Calculated properties

Sn₄Ge₃Si₅ (Cm)
functional: r²SCAN
remark: doubtful: the k-points may have missed a band edge, or a crossing of bands
theoretical band gap: 0.24 eV

CGeSi (Imma)
functional: r²SCAN
theoretical band gap: 0.00 eV

TiSn2Se6 (C2/m)
functional: optB88-vdW
theoretical band gap: 0.00 eV

KSrHfBiO₆ (F4̄3m), ε_biax = +0.75% in the (111) plane
functional: PBE
remark: doubtful
theoretical band gap: 1.16 eV

Ge4SSe3 (Pm)
functional: LDA
theoretical band gap: 0.70 eV
lab value: GeS0.25Se0.75 (alloy, Pnma): band gap = 1.27 eV (nanostructure, diffuse reflectance)

LiBiSeTe (Pmn2₁), +2% strain applied along the [001] axis
functional: PBE0@PBE
theoretical band gap: 2.00 eV

MoP2 (P63/mmc)
functional: r²SCAN
theoretical band gap: 0.00 eV
lab value: MoP2 (orthorhombic Cmc21): band gap = 0 eV (metallic, no gap)

CsYOS (Pmm2)
functional: PW91
theoretical band gap: 1.50 eV

In2Ga2SSe3, sheet
functional: HSE06@PBE
theoretical band gap: 2.57 eV

4H-SiC, ε_biax = +1.6% in the (112̄0) plane
functional: GW (G0W0@PBE)
theoretical band gap: 2.85 eV
lab value: unstrained SiC (4H, P63mc): band gap = 3.26 eV (indirect)

Nb₂O₅ (Cmmm)
functional: r²SCAN
theoretical band gap: 1.97 eV
lab value: Nb2O5 (U3O8 type): band gap = 3.3 eV

ordered Ge₀.₂₅Si₀.₇₅O₂ (C2)
functional: PBEsol
theoretical band gap: 4.77 eV